Calculations on PbBaGe (P2/m, monoclinic) with r2SCAN+rVV10 yield a bulk modulus of 41 GPa.
With r2SCAN+U, we obtain for FeTcO3 (P-1) (remark: the magnetic order is undecided) a magnetic moment of 0.0 μB/atom.
Calculations on H2O (Cmc2_1, orthorhombic) with HSE06+D3 yield a calculated band gap of 7.4 eV. Measurements on H2O (ice, P63/mmc) find an optical gap of 7.4 eV (ultraviolet absorption edge).
Calculations on RhSc2 (P4/mmm, tetragonal) with r2SCAN (remark: the magnetic order is undecided) yield a largest atomic moment of 0.70 μB, a magnetisation of 0.20 T, a size of the spin polarisation at Fermi level of 44 % and a lead of parallel spins over the best other order of 0.7 meV per magnetic atom.
Calculations on Ta2Sc2N (P4/nmm, tetragonal) with r2SCAN yield a largest atomic moment of 0.56 μB, a magnetisation of 0.00 T and a size of the spin polarisation at Fermi level of 1 %.
With r2SCAN, we obtain for Be14Mn3Zr2 (R-3m, rhombohedral) a shear modulus of 86 GPa and a Young's modulus of 207 GPa.
Calculations on SmPtGeBr7 (P21/m) with r2SCAN+rVV10 yield a volume of 31 Å³/atom.
Calculations on CuCrTiO4 (P21) with r2SCAN+U yield a formation energy of -2.3 eV/atom.
Calculations on Al3Ni4Sc (R-3m, rhombohedral) with r2SCAN yield a shear modulus of 68 GPa and a Young's modulus of 178 GPa.
Calculations on W2TiO6 (P-1, triclinic) with r2SCAN+U yield a formation energy of -2.4 eV/atom.
Calculations on NiMn2Si3 (P2_12_12_1, orthorhombic) with r2SCAN yield an energy above competing phases of 29 meV/atom and a states at Fermi level of 0.36 per eV per atom.
Calculations on Ag2CoGe2Te5 (P21/c) with r2SCAN+rVV10 yield a formation energy of -0.1 eV/atom.
With r2SCAN, we obtain for Au3PtCs5 (P6_3/mmc, hexagonal) a magnetic moment of 0.0 μB/atom.
With r2SCAN+U, we obtain for NbMnBaO5 (P-1, triclinic) (remark: the magnetic order is undecided) a largest atomic moment of 3.39 μB, a magnetisation of 0.23 T and a lead of parallel spins over the best other order of -7.3 meV per magnetic atom.
Calculations on Cu2CaO3 (Pmmn, orthorhombic) with r2SCAN yield a magnetic moment of 0.0 μB/atom.
With r2SCAN+rVV10, we obtain for Co2MnO6H (Pmn2_1, orthorhombic) a density of 5.66 g/cm³, an energy above competing phases of 38 meV/atom, a cohesive energy of 4.74 eV/atom and a states at Fermi level of 0.49 per eV per atom.
Calculations on Hf3AlN5 (Pm, monoclinic) with r2SCAN yield a volume of 13 Å³/atom.
With r2SCAN+rVV10, we obtain for Y2CaK2Te5 (R3m, rhombohedral) a mass that the first step gives off as Te of 41.0 %.
Calculations on wurtzite BiIn with r2SCAN yield a volume of 39 Å³/atom. Experimentally, BiIn (P4/nmm) has a volume of 29.88 Å³/atom (diffraction).
Calculations on IrScNi2MgLi5O10 (C2, monoclinic) with r2SCAN yield a volume of 9 Å³/atom.
Calculations on w-BN (P6_3mc, hexagonal) with the RPA on two polymorphs (on r2SCAN's orbitals) yield an energy above the other structure by the RPA of 7 meV per atom.
With r2SCAN, we obtain for YScB2O6 (C2, monoclinic) a density of 3.79 g/cm³, an energy above competing phases of 100 meV/atom and a cohesive energy of 6.98 eV/atom.
With PET-MAD, harmonic, on a structure that the potential relaxed and DFT didn't, we obtain for GaSi3 (Cmce, orthorhombic) a lowest optical phonon at Γ (negative if imaginary) by a learned potential of -26 cm⁻¹, a highest phonon at Γ without the LO shift by a learned potential of 514 cm⁻¹, a lowest phonon among the waves that double the cell (negative if imaginary) by a learned potential of -32 cm⁻¹, a most imaginary phonon (negative, or 0 if there is none) by a learned potential of -32 cm⁻¹ and a top of the phonon spectrum by a learned potential of 514 cm⁻¹.
With r2SCAN, we obtain for K2O (P-62m, hexagonal) a formation energy of -1.1 eV/atom. When K2O (antifluorite, Fm-3m) is measured, the formation enthalpy is -363.2 kJ/mol, or -1.255 eV/atom (298 K).
Calculations on WTaFeMnPb2Sr2O12 (Cc, monoclinic) with r2SCAN yield a largest atomic moment of 3.97 μB, a magnetisation of 0.00 T and a lead of parallel spins over the best other order of -117 meV per magnetic atom.
With r2SCAN, we obtain for Au4Cu2La (R-3m, rhombohedral) a density of 12.94 g/cm³, an energy above competing phases of 145 meV/atom, a cohesive energy of 3.97 eV/atom and a states at Fermi level of 0.48 per eV per atom.
Calculations on NbNiYO5 (Pbam, orthorhombic) with r2SCAN+U yield a largest atomic moment of 1.66 μB, a magnetisation of 0.00 T and a lead of parallel spins over the best other order of -3 meV per magnetic atom.
With r2SCAN, we obtain for FeWB (Pnma, orthorhombic) a magnetisation μ0M in r2SCAN of 0.00 T.
With the RPA on a reaction (on r2SCAN's orbitals, with some energies from r2SCAN), we obtain for SnBe2F8 (Pbam, orthorhombic) (reaction: cathode_Li) (remark: from its rivals and with the correction of another form of a product) a mean voltage with Li down to 1.5 V by the RPA of 3.23 V.
With r2SCANh, we obtain for TiPd2O6 (P4_2/mnm, tetragonal) a formation energy of -1.4 eV/atom.
With r2SCAN, we obtain for FeMnAs (Cmc2_1, orthorhombic) a shear modulus of 30 GPa and a Young's modulus of 81 GPa.
Calculations on AlLiH4 (P2_1/c, monoclinic) with r2SCAN0 yield a magnetic moment of 0.0 μB/atom.